Computed values

DFT (r2SCAN) predicts that ZrNbP (001) (Pnma) has a vacuum work function of 3.93 eV.
DFT (r2SCAN) predicts that chalcopyrite MgSnP$_2$ (001) has a surface energy of 0.86 J m⁻².
HSE06+D3 gives Na$_2$PtS$_2$ (Cmc2$_1$) a magnetization M of 0.00 μ_B/atom.
DFT (r2SCAN) gives Ba3Si4P6 (P21/m) a mass per unit volume of 3.72 g cm⁻³, an energy above the convex hull of competing phases of -2 meV per atom and an atomization energy per atom of 4.29 eV atom⁻¹.
hybrid DFT (HSE06) gives RaLa$_2$Sc$_2$O$_7$ (P4$_2$/mnm) an average volume per atom of 14.7 Å³ per atom.
r2SCAN+rVV10 predicts that LaBi5O9 (Cm) has an average volume per atom of 16.9 Å³ per atom.
r2SCAN+DMFT at 600 K, paramagnetic predicts that NiOsO4 (Cmmm) (double counting: following, bands: r2scan, kelvin: 600) has an E$_g$ (DMFT, paramagnetic) of 0.0 eV, a DMFT local moment m$_{loc}$ on long timescales of 1.45 μ_B and a DMFT instantaneous local magnetic moment of 1.699 μ_B.
hybrid DFT (HSE06) predicts that KSbTeO$_6$ (P-31c) has a calculated minimum direct energy gap of 4.75 eV.
DFT (r2SCAN) gives Mn8Co (I4/mmm) an E$_{form}$ of -0.04 eV atom⁻¹.
DFT (r2SCAN) predicts that Ru3PdGa4 (Pmmm) has an average volume per atom of 13.7 Å³ per atom.
DFT (r2SCAN) predicts that zinc-blende GaAs (F-43m) has a relative energy of the rock-salt structure of 419 meV per atom.
r2SCAN+U predicts that Fe9O10 (P-1) has a noncollinear (NCL) energy gain ΔE vs. the lowest collinear (CL) state of 0.0 meV per magnetic atom, a noncollinear stabilization energy with the crystal structure held fixed of 1.4 meV per magnetic atom, an energy gain of noncoplanar order over the lowest coplanar or collinear state of 0.0 meV per magnetic atom, an E(trial's own order) − E(lowest order found, collinear or not) of 5.1 meV per magnetic atom, a net magnetisation per magnetic atom with non-collinear spins allowed of 0.00 μ_B and a magnetisation μ₀M with spins free to rotate of 0.00 T.
diffusion Monte Carlo on cohesion (with LDA's fixed nodes) predicts that potassium pentafluoroantimonate (Cmcm) has a cohesive energy E$_{coh}$ from diffusion quantum Monte Carlo of 3.85 eV atom⁻¹.
DFT (r2SCAN) gives GaHf$_3$N$_2$ (P-6m2) a calculated band gap of 0.00 eV.
r2SCAN+rVV10 gives Pd2InO4 (I41/a) an average volume per atom of 11.2 Å³ per atom.
r2SCAN+U predicts that BaMnGaF7 (C2/c) has a modulus of rigidity of 28 GPa and a Young's modulus E of 74 GPa.
DFT (r2SCAN) gives Ti$_6$CN (2-1-12) (P-31c) a surface energy of 2.21 J m⁻².
r2SCAN+rVV10 predicts that Gd3NCl6 (P-1) (remark: the magnetic order is undecided) has a largest site-resolved magnetic moment of 6.85 μ_B, a net magnetization of 0.00 T and a ferromagnetic stabilization energy relative to the lowest competing magnetic order of -2 meV per magnetic atom.
DFT (r2SCAN) gives LiV$_2$N$_3$ (C2/m) (remark: the magnetic order is undecided) a magnetization M of 0.07 μ_B/atom.
r2SCAN+U predicts that nickel(II) oxalate (P2$_1$/c) has a modulus of rigidity of 47.5 GPa and a Young's modulus E of 116 GPa.
hybrid DFT (HSE06) gives Rb$_2$Ba$_2$O$_3$ (R-3m) a calculated band gap of 1.63 eV.
DFT (r2SCAN) predicts that NbFeB (P-62m) has a mass per unit volume of 7.94 g cm⁻³, an energy above the convex hull of competing phases of 62 meV per atom, an atomization energy per atom of 6.27 eV atom⁻¹ and a N(E$_F$) of 0.40 per eV per atom.
DFT (r2SCAN) gives FeRh$_3$ (P-6m2) an E$_{form}$ of -0.01 eV atom⁻¹.
r2SCAN+rVV10 gives Rb2Te2 (P-62m) a modulus of rigidity of 7 GPa and a Young's modulus E of 17 GPa.
diffusion Monte Carlo on cohesion (with LDA's fixed nodes, against r2SCAN+rVV10) gives (NH$_4$)$_4$(CO$_3$)(HCO$_3$)$_2$·H$_2$O (Fmm2) a change in cohesive energy on going from DFT to diffusion QMC of -0.01 eV atom⁻¹.
DFT (PBEsol) predicts that the (103) surface of BaCr2As2 (I4/mmm) has a vacuum work function of 3.48 eV.
diffusion Monte Carlo on cohesion (with LDA's fixed nodes, against r2SCAN) predicts that magnesia (Fm-3m) has a change in cohesive energy on going from DFT to diffusion QMC of -0.10 eV atom⁻¹.
DFT (r2SCAN) gives Ba$_2$InOsO$_6$ (Fm-3m) a bulk modulus of 161 GPa.
r2SCAN+DMFT at 600 K with a fixed double counting, paramagnetic predicts that La$_2$Co$_2$Ag (Cmmm) has an E$_g$ (DMFT, paramagnetic) of 0.0 eV, a mass renormalisation factor within DMFT of 1.42 and a DMFT local moment m$_{loc}$ on long timescales of 0.34 μ_B.
DFT (r2SCAN) gives Ca$_5$Al$_2$ (121) (Ibam) a vacuum work function of 2.53 eV.
When TaS2 (P63/mmc) is measured, the volume is 19.18 Å³/atom (diffraction). DFT (r2SCAN) gives tantalum(IV) sulfide (P6$_3$/mmc) (spin-paired calculation) an average volume per atom of 20.4 Å³ per atom.
DFT (r2SCAN) predicts that Pt$_7$InSi$_2$ (103) (I4/mmm) has a vacuum work function of 4.99 eV.